Computed values

formula & symmetry & case & theory & remark & result & experimental value \\
\hline
rhombohedral NiCo₃Si₄ & R3, no. 146 & biaxially strained by -3% in the (0001) plane & GFN1-xTB (tight binding) & - & V/N 11.5 A^3/atom & - \\
trigonal Ga₆In₂Te₃Se₅ & P3m1, no. 156 & under 0.5 GPa pressure & r2SCAN+D3(BJ) & - & electron effective mass 0.13 m_e & - \\
Al₂Ti₅C₃ MAX phase & - & - & MACE-MPA-0 (machine-learned potential) & - & V/N 13.2 A^3/atom & - \\
trigonal MoTiN₂ & P3m1, no. 156 & - & r2SCAN meta-GGA & - & average DOS within approximately ±0.2 eV of the Fermi level 0.409 states/eV per atom; spin polarization near the Fermi level -14.33 %; maximum atom-resolved spin moment 0.480 μB & - \\
orthorhombic Mo₅Ti₃N₈ & Pmm2, no. 25 & +3% [001] uniaxial strain, lateral dimensions fixed & DFT (PBEsol) & - & average DOS within approximately ±0.4 eV of the Fermi level 0.345 states/eV per atom & - \\
tetragonal Sn₂Al₂FeMn & P4̄m2, no. 115 & - & PW91 & - & net spin moment 0.37 Bohr magnetons per atom & - \\
orthorhombic GaInSb₂ & Pmn2₁, no. 31 & - & LAK & - & electron effective mass 0.02 m_e & Ga0.5In0.5Sb (alloy, F-43m): electron mass = 0.035 m_e (polycrystal, 5e+17 carriers per cm³, 300 K, n-type, infrared reflectivity) \\
zincblende ZnSe & - & +1.2% uniaxial deformation along [110] & GLLB-SC & - & hole eff. mass (directional harmonic avg.) 0.272 m_e & unstrained ZnSe (zincblende, F-43m): hole mass = 0.6 m_e (300 K) \\
orthorhombic PbSiCSn & Pmm2, no. 25 & - & PET-OMAD-S (machine-learned potential) & without LO-TO splitting & highest optical phonon frequency at Γ 834 cm-1 & - \\
tetragonal GeTiO₄ & P4̄m2, no. 115 & at the lattice parameters of GeSnO₄ & DFT (PBEsol) & - & static dielectric constant 31.2 & - \\
tetragonal Pt₅CoFe₄ & P4/mmm, no. 123 & -2.25% [100] uniaxial strain, lateral dimensions fixed & DFT (PBEsol) & doubtful & strain-induced change in total energy 10.76 meV/atom & - \\
monoclinic SnCuAg₂ & Pm, no. 6 & -0.8% uniaxial deformation along [010] & DFT (PBE) & - & unit-cell parameter a 6.003 angstrom; lattice parameter b 4.645 angstrom; lattice constant c 10.27 angstrom; volumetric mass density 9.235 g/cc; nearest-neighbor distance averaged over all atoms 2.831 angstrom; smallest first-neighbour distance of silver 2.788 angstrom & - \\
hexagonal MnTe & P6₃/mmc, no. 194 & - & r2SCAN meta-GGA & - & maximum atom-resolved spin moment 4.133 μB & ordered moment = 5 μB (NiAs type, for Mn) \\
BiTaC2 & P3m1 & - & MACE-MPA-0 (machine-learned potential) & doubtful: it includes the strain energy of another functional's geometry & ΔEf 0.70 eV per atom & - \\
orthorhombic SnCa₂O₄ & Pbam, no. 55 & -1.5% [001] uniaxial strain, lateral dimensions fixed & DFT (PBE) & - & lowest ω_opt(Γ) (< 0 if imaginary) 101.1 cm-1 & - \\
monoclinic BiAgAsI & Pm, no. 6 & under 1.5 GPa pressure & DFT (PBE) & - & V/N 27.8 A^3/atom & - \\
hexagonal FeTe & P6₃/mmc, no. 194 & - & MACE-MPA-0 (machine-learned potential) & not the ground state; doubtful: it relaxed to a cell whose proportions differ from the given one's by over 8% & V/N 18.5 A^3/atom & volume = 17.67 Å³/atom (diffraction) \\
Mg3ZnO4 & Pm-3m & - & DFT-LDA & - & theoretical band gap 2.53 eV & - \\
Al4GaB7N12 & P3m1 & - & DFT (PBEsol) & - & unit-cell parameter a 5.612 angstrom; lattice constant c 6.873 angstrom; volumetric mass density 3.733 g/cc; nearest-neighbor distance averaged over all atoms 1.619 angstrom & - \\
L12 FeNi3 & Pm-3m & - & DFT (PBEsol) & - & elastic constant C12 178.7 GPa; elastic constant C44 149.1 GPa; maximum atom-resolved spin moment 2.833 μB; ν_VRH 0.292; polycrystalline longitudinal sound velocity 6.362 km/s; polycrystalline transverse sound velocity 3.451 km/s & C12 = 148 GPa (298 K), C44 = 123 GPa (rectangular parallelepiped resonance), ordered moment = 2.97 μB (for Fe, neutron diffraction) \\
hexagonal NbAs & P6̄m2, no. 187 & - & PW91 & - & average DOS within approximately ±0.2 eV of the Fermi level 0.213 states/eV per atom & - \\
Li2MgSn & P63/mmc & on the lattice of Li2MgPb & PET-MAD-S 1.6 (machine-learned potential) & - & elastic constant C44 12.17 GPa; ν_VRH 0.200; polycrystalline longitudinal sound velocity 4.293 km/s; polycrystalline transverse sound velocity 2.629 km/s; Debye temperature from elastic constants 305.6 K & - \\
ZnNiCd2F8 & Immm & - & PET-OMat-S (machine-learned potential) & - & lowest ω_opt(Γ) (< 0 if imaginary) 36.88 cm-1 & - \\
tetragonal Mg₄SiGe & P4/mmm, no. 123 & - & r2SCAN meta-GGA & - & ΔEf -0.27 eV per atom & - \\
tetragonal TiPbO₂Te & P4mm, no. 99 & - & DFT (PBEsol) & - & ΔEf -1.64 eV per atom & - \\
trigonal TiGaInAs₃ & P3m1, no. 156 & - & WC & - & average DOS within approximately ±0.2 eV of the Fermi level 0.534 states/eV per atom; spin polarization near the Fermi level 72.72 %; maximum atom-resolved spin moment 0.636 μB & - \\
tetragonal SnBaO₂S & P4/mmm, no. 123 & - & DFT (PBEsol) & - & unit-cell parameter a 4.225 angstrom; lattice constant c 4.967 angstrom; volumetric mass density 5.996 g/cc; nearest-neighbor distance averaged over all atoms 2.362 angstrom & - \\
LuIn2Si & P4/mmm & - & PET-MAD-S 1.6 (machine-learned potential) & - & elastic constant C44 27.95 GPa; ν_VRH 0.303; polycrystalline longitudinal sound velocity 3.586 km/s; polycrystalline transverse sound velocity 1.907 km/s; Debye temperature from elastic constants 228.9 K & - \\
MoCd3 & Pm-3m & - & r2SCAN meta-GGA & - & V/N 18.7 A^3/atom & - \\
monoclinic Ga₃InO₆ & Cm, no. 8 & biaxially strained by +1.5% in the (010) plane & DFT (PBE) & - & hole eff. mass (directional harmonic avg.) 3.903 m_e; strain-induced change in total energy 4.204 meV/atom; direction-averaged in-plane stress σip (positive for tension) 3.981 GPa & - \\
monoclinic Li₄RbCsCl₆ & C2/m, no. 12 & - & DFT (PBEsol) & - & hole eff. mass (directional harmonic avg.) 1.138 m_e & - \\
tetragonal Ru₆NbTa & P4/mmm, no. 123 & - & PET-OMat-S (machine-learned potential) & - & ΔEf -0.14 eV per atom & - \\